Calculated properties

## monoclinic SiGe2Sb4 (space group P2_1/m)
DFT (PBEsol) results
average volume per atom: 31.9 Å³ per atom

## Cu (copper), at 5 GPa
DFT (LDA) results
electronic density of states near the Fermi level (within about 0.2 eV): 0.280 states/eV per atom
mean Fermi velocity ⟨v_F⟩: 11.41 10⁵ m/s

## HfSn3S8 (space group Cmmm), at 1.5 GPa
DFT (r2SCAN) results
average volume per atom: 22.4 Å³ per atom

## AgCuO (space group Cmme), at 5 GPa
DFT (r2SCAN) results
remark: doubtful: the gap is so narrow that the bands may be crossed or inverted
theoretical E_g (direct): 0.437 eV

## rhombohedral Ta2MoCo9 (space group R-3m), +1.6% [0001] uniaxial strain, lateral dimensions fixed
DFT (PBEsol) results
avg. NN distance r_NN: 2.462 Å
distance from molybdenum to the closest atom in its first coordination shell: 2.532 Å
distance from Mo to its farthest first-shell neighbor: 2.549 Å

## tetragonal Fe6CoPt (space group P4/mmm)
DFT (PBE) results
formation energy per atom: -0.06 eV/atom

## trigonal NbSi3C2Ge2 (space group P3m1)
DFT (LDA) results
electronic density of states near the Fermi level (within about 0.2 eV): 0.378 states/eV per atom

## monoclinic Cd3ZnSSe3 (space group Pm), +2.4% (001) biaxial strain, out-of-plane dimension fixed
PBE0@PBE results
theoretical E_g: 2.04 eV

## orthorhombic YIn4N5 (space group Immm)
DFT (PBE) results
formation energy per atom: -0.10 eV/atom

## orthorhombic Sr2ScMnO5F (space group Pmmm)
DFT (PBEsol) results
remark: not the ground state
net magnetization: 0.30 μ_B/atom

## monoclinic tungsten(VI) oxide (space group P2_1/c), (001)-plane biaxial strain: -1.6%
DFT (PBEsol) results
remark: doubtful
electron effective mass: 0.42 m_e
expt.: unstrained WO3 (P21/c): electron mass 0.9 m_e (298 K, approximate value)

## ordered W0.5Mo0.5O3, 2D slab, ε_biax = -1% in plane
hybrid DFT (HSE06) results
theoretical E_g: 2.35 eV

## tetragonal Pb2FeNbO6 (space group P4/mmm), +1% (100) biaxial strain, out-of-plane dimension fixed
DFT (PBE) results
electronic density of states near the Fermi level (within about 0.2 eV): 0.258 states/eV per atom
spin polarization P close to the Fermi level: -51.18 %
maximum local spin moment: 3.543 μ_B
strain energy: 2.168 meV atom⁻¹
mean in-plane stress (negative in compression): 3.053 GPa
expt.: unstrained PbFe0.5Nb0.5O3 (alloy, rhombohedral perovskite, R3): ordered moment 2.55 μB (polycrystal, for Fe, 4.2 K, neutron diffraction)

## rhombohedral La3YO6 (space group R-3), (0001)-plane biaxial strain: -1%
DFT (PBE) results
average volume per atom: 17.5 Å³ per atom

## trigonal Ti2TaWN4 (space group P3m1)
DFT (PBEsol) results
theoretical E_g: 0.00 eV

## trigonal PtPdTe2Se2 (space group P3m1), +3% uniaxial strain parallel to [11-20]
DFT (PBEsol) results
electronic density of states near the Fermi level (within about 0.4 eV): 0.379 states/eV per atom
strain energy: 6.406 meV atom⁻¹
uniaxial stress σ (positive in tension): 3.205 GPa

## rhombohedral AuCuSn2 (space group R3)
DFT (LDA) results
electronic density of states near the Fermi level (within about 0.4 eV): 0.356 states/eV per atom

## InGaN2 (space group P3m1), -1.5% uniaxial strain along [11-20], other dimensions held
PBEsol+D3(BJ) results
theoretical E_g (direct): 0.333 eV
expt.: In0.5Ga0.5N (alloy, wurtzite, P63mc): band gap 1.75 eV (film, 295 K, optical absorption)

## orthorhombic Lu2Mn3B2P4 (space group Cmmm)
DFT (PBE) results
a-axis length: 8.570 Å
cell length b: 9.509 Å
c: 3.577 Å

## CdSnO2 (space group P4/nmm)
DFT (LDA) results
average volume per atom: 15.2 Å³ per atom

## orthorhombic CoNiAl2 (space group Cmmm), (001)-plane biaxial strain: +1%
PW91 results
electronic density of states near the Fermi level (within about 0.2 eV): 0.586 states/eV per atom

## WSSe, 2D slab, uniaxially strained by +0.75% along a shortest lattice vector
WC results
remark: doubtful
IP: 5.05 eV

## HfZrMo2N4 (space group Pmm2), on the lattice of HfZrTi2N4
DFT (PBEsol) results
electronic density of states near the Fermi level (within about 0.2 eV): 0.557 states/eV per atom

## trigonal TaMoSe3Te (space group P3m1)
DFT (LDA) results
electronic density of states near the Fermi level (within about 0.2 eV): 0.574 states/eV per atom

## rhombohedral LiBiO3 (lithium bismuthate) (space group R-3c)
DFT (PBEsol) results
C33: 165.8 GPa
C44: 78.85 GPa

## TaMoS4 (space group P-6m2)
PBE+D3(BJ) results
electronic density of states near the Fermi level (within about 0.2 eV): 0.390 states/eV per atom

## orthorhombic RuIr2TaO8 (space group Cmm2)
DFT (PBEsol) results
net magnetization: 0.02 μ_B/atom

## hexagonal gallium(III) phosphide, +1.5% (0001) biaxial strain, out-of-plane dimension fixed
DFT (PBEsol) results
remark: doubtful
relative permittivity ε_r (electronic contribution, averaged over directions): 10.58
zero-frequency electronic refractive index (directional average): 3.253
expt.: unstrained GaP (sphalerite, F-43m): refractive index 3.37; unstrained GaP (zincblende, F-43m): electronic permittivity 9.11 (300 K, derived from refractive index data)

## tetragonal Al3NP2 (space group I-4m2)
PW91 results
orientationally averaged effective hole mass (harmonic average): 0.361 m_e
G_VRH: 55.68 GPa
VRH-averaged elastic modulus E: 140.9 GPa
C11: 189.8 GPa
C12: 45.80 GPa

## tetragonal WNi2 (space group I4/mmm)
PET-OMat-S (machine-learned potential) results
formation energy per atom: -0.02 eV/atom

## trigonal ordered GaSb0.5As0.5 (space group P3m1)
PBE+D3(BJ) results
remark: without LO-TO splitting
highest-frequency Γ mode without LO–TO splitting: 250 cm^-1

## trigonal Ta2NbP3 (space group P-3m1)
DFT (LDA) results
average volume per atom: 15.6 Å³ per atom